Calculated properties

rhombohedral ordered In0.5Al0.5Sb (R3m) | r2SCAN+rVV10 and r2SCAN | highest electromechanical coupling k² in the thickness-shear mode: 0.3 % | highest transverse thin-film piezoelectric coefficient e_31,f: 0.10 C/m² | maximum piezoelectric energy-harvesting figure of merit (FOM): 0.1 GPa
monoclinic ordered Ba0.25Sr0.5Ca0.25Te (P2/m), for T = 600 K | r2SCAN+rVV10 | grain-interior phonon thermal conductivity parallel to a at 100 nm grain size: 1.6 W/mK | grain-interior phonon thermal conductivity parallel to b at 100 nm grain size: 1.8 W/mK | lattice thermal conductivity along the c axis within a single 100 nm grain: 1.6 W/mK
monoclinic Sr2Ag2ZrS5 (C2/m) | DFT (r2SCAN) | heat of formation: -1.56 eV atom⁻¹
monoclinic strontium peroxide (C2/c) | DFT (r2SCAN) (remark: without LO-TO splitting) | highest phonon wavenumber at q = 0 (without LO–TO splitting): 882 cm^-1; vs lab value: SrO2 (I4/mmm): highest zone-centre phonon = 865 cm⁻¹ (powder, Raman)
tetragonal Ti2Pd2GaBi (I-42d), for T = 600 K | DFT (r2SCAN) | phonon frequency at 50% of cumulative κ_lat (grain size 100 nm): 48 cm^-1 | phonon frequency at 90% of cumulative κ_lat (grain size 100 nm): 105 cm^-1
2H-aluminum nitride | DFT (r2SCAN) | temperature derivative of the conduction band minimum energy at room temperature without thermal expansion: -0.24 meV/K | CBM ZPR (fixed lattice): -183 meV | CBM renormalization at room temperature without thermal expansion: -217 meV
tetragonal zinc tetracyanonickelate(II) (P42/mcm) | DFT (r2SCAN) | rate of change of the top mode's frequency with pressure: 11.8 cm-1/GPa | γ_i of the highest-frequency mode: 0.20 | B: 39 GPa
SrMgSi (Pnma), holes | HSE06 with spin–orbit coupling | Seebeck coefficient at 900 K and a carrier concentration of 1e+18 cm⁻³: -51 μV/K | Seebeck coefficient at 900 K and a carrier concentration of 1e+19 cm⁻³: 116 μV/K | Seebeck coefficient at 900 K and a carrier concentration of 1e+20 cm⁻³: 240 μV/K | Seebeck coefficient at 900 K and a carrier concentration of 1e+21 cm⁻³: 92 μV/K
monoclinic ordered SnTe0.25Se0.5S0.25 (P2/m) | r2SCAN with spin–orbit coupling (remark: The undoped crystal's own electrons and holes change the coefficient by 10 μV/K or more up to 10¹⁹ per cm³ at 300 K, up to 10²⁰ at 600 K and up to 10²⁰ at 900 K, and the second set's often at heavier doping and lower temperature too. Those values, of which some even have their sign reversed, hang on the overlap, and on giving electrons and holes the same relaxation time. r2SCAN can close a real gap. HSE06 gives these bands no gap) | 300 K thermoelectric power (TEP) without doping: -49 μV/K | 600 K thermoelectric power (TEP) without doping: -32 μV/K | 900 K thermoelectric power (TEP) without doping: 8 μV/K
orthorhombic YAsS3 (Ama2) | r2SCAN+rVV10 | mean onsite force constant of the yttrium atoms: 136 N/m | mean onsite force constant of the arsenic atoms: 184 N/m | mean onsite force constant of the sulfur atoms: 116 N/m
monoclinic lanthanum hafnium oxide (P21) | DFT (r2SCAN) | elastic constant C11: 291 GPa | elastic constant C12: 120 GPa | elastic constant C13: 75.6 GPa | elastic constant C22: 269 GPa | elastic constant C23: 70.3 GPa | elastic constant C33: 179 GPa
hexagonal antiperovskite Ba3SbN, CB electrons | HSE06 with spin–orbit coupling | maximum S²σ/τ at room temperature: 6.6 ×10¹⁰ W/(m K² s) | maximum S²σ/τ at 600 K: 25 ×10¹⁰ W/(m K² s) | maximum S²σ/τ at 900 K: 47 ×10¹⁰ W/(m K² s)
gamma-germanium monoselenide, valence-band holes | r2SCAN with spin–orbit coupling (remark: The undoped crystal's own electrons and holes change the coefficient by 10 μV/K or more up to 10¹⁹ per cm³ at 300 K, up to 10²⁰ at 600 K and up to 10²⁰ at 900 K, and the second set's often at heavier doping and lower temperature too. Those values, of which some even have their sign reversed, hang on the gap, and on giving electrons and holes the same relaxation time. r2SCAN usually makes a gap too narrow. HSE06 gives these bands a gap of 0.21 eV) | maximum S²σ/τ at room temperature: 4.1 ×10¹⁰ W/(m K² s) | maximum S²σ/τ at 600 K: 10 ×10¹⁰ W/(m K² s) | maximum S²σ/τ at 900 K: 17 ×10¹⁰ W/(m K² s)
HfZrC2 (P4/mmm) | DFT (r2SCAN) | temperature coefficient of resistance (TCR) at room temperature: 0.51 % per K | electrical resistivity at 77 K: 1.0 μΩ-cm | lowest 8 nm nanowire resistivity among the three axes at room temperature: 40 μΩ-cm | current-weighted carrier mean free path ℓ (300 K): 22 nm | τ_Drude (300 K): 27 fs | Wiedemann–Franz electronic thermal conductivity at room temperature: 44 W/mK
NaBa2O (Cmme) | DFT (r2SCAN) | temperature coefficient of resistance (TCR) at room temperature: 0.35 % per K | electrical resistivity at 77 K: 5.4 μΩ-cm | lowest 8 nm nanowire resistivity among the three axes at room temperature: 39 μΩ-cm | current-weighted carrier mean free path ℓ (300 K): 16 nm | τ_Drude (300 K): 33 fs | Wiedemann–Franz electronic thermal conductivity at room temperature: 28 W/mK
olivine-type Mn2GeSe4, for T = 600 K | DFT (r2SCAN) | a-axis phonon thermal conductivity κ_ph: 0.69 W/mK | lattice thermal conductivity κ_l in the b direction: 0.91 W/mK | lattice thermal conductivity along the c axis: 1.2 W/mK
rhombohedral KTlO2 (R-3m), CB electrons | r2SCAN with spin–orbit coupling | Seebeck coefficient at 900 K and a carrier concentration of 1e+18 cm⁻³: -496 μV/K | Seebeck coefficient at 900 K and a carrier concentration of 1e+19 cm⁻³: -302 μV/K | Seebeck coefficient at 900 K and a carrier concentration of 1e+20 cm⁻³: -130 μV/K
hexagonal Na2ReO3 (P63/mcm), for T = 600 K | DFT (r2SCAN) | grain-interior phonon thermal conductivity parallel to a at 100 nm grain size: 1.5 W/mK | grain-interior phonon thermal conductivity parallel to b at 100 nm grain size: 1.5 W/mK | lattice thermal conductivity along the c axis within a single 100 nm grain: 1.3 W/mK
orthorhombic AuAsS (Pca21) | r2SCAN+rVV10 (remark: without LO-TO splitting) | highest phonon wavenumber at q = 0 (without LO–TO splitting): 361 cm^-1
Tl3VSe4 (I-43m) | r2SCAN+rVV10 | c_v at 298 K: 0.195 kJ/(kg K)
rhombohedral ZrP2Se6 (R3) | DFT (r2SCAN) | powder d_eff: 4.29 pm/V | maximum SHG coefficient d for parallel pump and harmonic polarizations: 6.34 pm/V | Miller's ratio: 0.016 pm/V
rhombohedral Bi3In3S8 (R-3m) | r2SCAN with spin–orbit coupling (remark: The undoped crystal's own electrons and holes change the coefficient by 10 μV/K or more up to 10²¹ per cm³ at 300 K, up to 10²¹ at 600 K and up to 10²¹ at 900 K, and the second set's often at heavier doping and lower temperature too. Those values, of which some even have their sign reversed, hang on the overlap, and on giving electrons and holes the same relaxation time. r2SCAN can close a real gap. HSE06 gives these bands no gap) | undoped electrical conductivity over relaxation time at room temperature: 160 ×10¹⁸ per Ω m s | undoped electrical conductivity over relaxation time at 600 K: 160 ×10¹⁸ per Ω m s | undoped electrical conductivity over relaxation time at 900 K: 150 ×10¹⁸ per Ω m s
Ba3B6O11(OH)2 (Pc), at 300 K | DFT (r2SCAN) | cubic anharmonicity of the forces at classical thermal amplitudes as a percentage of the harmonic term: 12 | percentage contribution of four-phonon processes to the scattering of heat-carrying phonons: 21 | coherences' conductivity κ_C as a percentage of total lattice thermal conductivity: 28
monoclinic BaZn(SeO3)2 (P21/c) | DFT (r2SCAN) | high-frequency relative permittivity: 3.14 | ionic dielectric constant ε_ion: 5.76 | refractive index (RI): 1.77 | birefringence: 0.058 | optical reflectivity at photon energies below E_g: 0.078 | electronic dipole polarizability: 16.3 Å³ per formula unit
Ba2SrO3 (Fddd) | DFT (r2SCAN) | largest ω_LO among the polar modes: 437 cm^-1
orthorhombic AgCrZrS4 (Imma) | r2SCAN and PBEsol+U | ε_s: 29.3
orthorhombic ordered BaSe0.8S0.2 (Immm), for T = 600 K | r2SCAN+rVV10 | median mean free path of heat-carrying phonons: 18 nm | median velocity of the phonons responsible for heat conduction: 1.8 km/s | median lifetime of the phonons responsible for heat conduction: 9.9 ps
monoclinic ordered Mg0.25Zn0.75O (Cm), CB electrons | HSE06 with spin–orbit coupling | Seebeck coefficient at 900 K and a carrier concentration of 1e+18 cm⁻³: -476 μV/K | Seebeck coefficient at 900 K and a carrier concentration of 1e+19 cm⁻³: -281 μV/K | Seebeck coefficient at 900 K and a carrier concentration of 1e+20 cm⁻³: -113 μV/K
AuScO2 (R-3m) | DFT (r2SCAN) | largest ω_LO among the polar modes: 696 cm^-1
hexagonal Mg2Mo3O8 (P63mc) | r2SCAN+U | average linear thermal expansion coefficient at room temperature: 5.8 10⁻⁶/K | mean coefficient of linear thermal expansion from 300 to 1000 K: 7.3 10⁻⁶/K | mean linear CTE at room temperature (full QHA): 5.9 10⁻⁶/K | average Gruneisen parameter at room temperature: 1.09 | (∂P/∂T)_V at room temperature: 2.9 MPa/K | relative volume increase due to zero-point motion: 0.75 % of volume
orthorhombic K2CoS2 (Ibam) | r2SCAN+rVV10 | rms vibrational amplitude of K in the a direction at 298 K: 0.146 Å | rms displacement u_rms of K along [010] at T = 298 K: 0.145 Å | K c-axis RMS displacement at 298 K: 0.142 Å | rms vibrational amplitude of Co in the a direction at 298 K: 0.117 Å | rms displacement u_rms of Co along [010] at T = 298 K: 0.124 Å | Co c-axis RMS displacement at 298 K: 0.110 Å
MgGa2Se4 (I-4) | r2SCAN+rVV10 and r2SCAN | highest electromechanical coupling k² in the thickness-shear mode: 1.1 % | highest transverse thin-film piezoelectric coefficient e_31,f: 0.19 C/m² | maximum piezoelectric energy-harvesting figure of merit (FOM): 0.46 GPa